First-principles data

## Fe<sub>2</sub>CoCu in P2/m
LDA results
cell volume per atom: 11 Å³ per atom

## CaLaCu<sub>4</sub>Ge<sub>4</sub> in C2/m
PBE results
cell volume per atom: 18 Å³ per atom

## WC-type TaC in P-6m2
PBEsol results
cell volume per atom: 11 Å³ per atom
expt.: TaC (Fm-3m): volume 11.04 Å³/atom (diffraction)

## Ru<sub>7</sub>Co in Pmmm
r2SCAN results
remark: doubtful: it includes the strain energy of another functional's geometry
formation energy: 0.2 eV/atom

## TaWMoP<sub>3</sub> in P3m1
revTPSS results
formation energy: -0.7 eV/atom

## zinc-blende CdS in F-43m, (111) biaxial strain, ε = -3%
RPBE+D3 results
remark: doubtful
average high-frequency dielectric constant: 5.957
directionally averaged long-wavelength refractive index: 2.441
expt.: unstrained CdS (hawleyite, F-43m): refractive index 2.5 (at 589 nm); unstrained CdS (zincblende, F-43m): electronic permittivity 5.27

## PtAgCu<sub>2</sub> in P2/m, (001) biaxial strain, ε = +1%
PBEsol results
electronic density of states near the Fermi level (within about 0.2 eV): 0.337 states/eV per atom
average Fermi velocity: 7.459 10⁵ m/s
strain energy E<sub>s</sub>: 2.544 meV atom⁻¹
average in-plane stress (tensile positive): 2.915 GPa

## SrMgF<sub>4</sub> in P4/mmm
PBE results
calculated band gap: 5.6 eV

## GeSi5N8 in Pm, -3% biaxial strain in the (010) plane
PET-OMAD-S (machine-learned potential) results
cell volume per atom: 10 Å³ per atom

## MoS<sub>2</sub>, 2D sheet
MS2 results
work function φ: 6.0 eV

## MnS in R-3m, (0001) biaxial strain, ε = +3.6%
MS2 results
reciprocal of the direction-averaged inverse hole effective mass: 0.339 m_0
highest spin moment of any atom: 4.173 Bohr magnetons
expt.: unstrained MnS (α, Fm-3m): ordered moment 5 μB (for Mn, low temperature, neutron diffraction)

## Zr<sub>4</sub>NbN<sub>5</sub> in R-3m
r2SCAN results
electronic density of states near the Fermi level (within about 0.2 eV): 0.366 states/eV per atom

## Ba2ZrTiO6 in P4mm, -3.6% biaxial strain in the (001) plane
PBE results
cell volume per atom: 14 Å³ per atom

## Li<sub>2</sub>MnN<sub>2</sub> in P-3m1, +0.75% uniaxial strain parallel to [1-100]
r2SCAN results
calculated band gap: 1.2 eV

## WMoO6 in Pmm2
PBE results
lattice parameter along the a axis: 3.791 Å
b lattice parameter: 7.534 Å
unit-cell parameter c: 4.041 Å
calculated density: 5.407 g/cm3
avg. NN distance r<sub>NN</sub>: 1.824 Å
minimum first-shell distance around W: 1.764 Å

## PtIn<sub>2</sub> in Fm-3m
PET-OMat-S (machine-learned potential) results
shear modulus (VRH average): 22.57 GPa
Young's modulus (Voigt–Reuss–Hill average): 62.28 GPa
single-crystal elastic constant C11: 112.7 GPa
single-crystal elastic constant C12: 73.47 GPa
single-crystal elastic constant C44: 24.80 GPa
Poisson's ratio from the Hill-averaged bulk and shear moduli: 0.380

## TaVO4 in P-421m, on the lattice of TaNbO4
PBEsol results
calculated band gap: 0.0 eV

## YZn<sub>3</sub>C<sub>2</sub> in P6/mmm
PET-OMat-S (machine-learned potential) results
single-crystal elastic constant C44: 23.73 GPa

## CdSO4 in I-4
HSE06@PBE results
calculated band gap: 5.5 eV

## Ga<sub>2</sub>AlN<sub>3</sub> in P6<sub>3</sub>mc, (10-10) biaxial strain, ε = -2%
PBEsol results
calculated E<sub>g</sub>^dir: 2.605 eV
expt.: Ga2AlN3 (alloy, P63mc): band gap 4.09 eV (film, photoluminescence peak)

## Li4Au2AgAl in R-3m
PBE results
remark: doubtful: it includes the strain energy of another functional's geometry
formation energy: -0.4 eV/atom

## GeSi3O8 in C2/m, -1% biaxial strain in the (100) plane
WC results
electron effective mass: 0.48 m_0

## SrVS<sub>3</sub> in P6<sub>3</sub>/mmc, at the lattice parameters of BaVS<sub>3</sub>
PBE results
magnetic moment: 0.2 μB per atom

## Al<sub>4</sub>Te<sub>2</sub>SeS in Cm
LDA results
electron effective mass: 0.34 m_0

## CdMg3F8 in C2/m
revPBE+D3(BJ) results
electron effective mass: 0.58 m_0

## wurtzite ZnTe
HSE06 results
calculated band gap: 2.0 eV
expt.: ZnTe (P63mc): band gap 2.3 eV (nanostructure, micro-photoluminescence of single nanowires at room temperature)

## MnPd2As in Fm-3m
PBE results
electronic density of states near the Fermi level (within about 0.2 eV): 0.382 states/eV per atom
average Fermi velocity: 5.615 10⁵ m/s
degree of spin polarisation around E<sub>F</sub>: 9.46 %
highest spin moment of any atom: 4.423 Bohr magnetons

## Cd<sub>3</sub>ZnSeTe<sub>3</sub> in R3m, at a pressure of 1 GPa
PBEsol results
reciprocal of the direction-averaged inverse hole effective mass: 0.149 m_0

## β-LiAl in Fd-3m, (001) biaxial strain, ε = -1.5%
PBEsol results
lowest optical phonon frequency at Γ (imaginary shown as negative): 271.1 1/cm

## Zr<sub>2</sub>FeSe<sub>2</sub>S<sub>2</sub> in Cm, (001) biaxial strain, ε = +1%
PBEsol results
highest spin moment of any atom: 2.185 Bohr magnetons

## Pt<sub>5</sub>Pd<sub>3</sub>Si<sub>8</sub> in Pm, under uniaxial strain of +2% in the [001] direction, other dimensions fixed
PET-OMAD-S (machine-learned potential) results
strain energy E<sub>s</sub>: 4.673 meV atom⁻¹
σ<sub>uniaxial</sub> (tensile > 0): 4.958 GPa

## FeCoPdCu in Pmmm
SevenNet-l3i5 (machine-learned potential) results
remark: doubtful: it relaxed to a cell whose proportions differ from the given one's by over 8%
formation energy: 0.0 eV/atom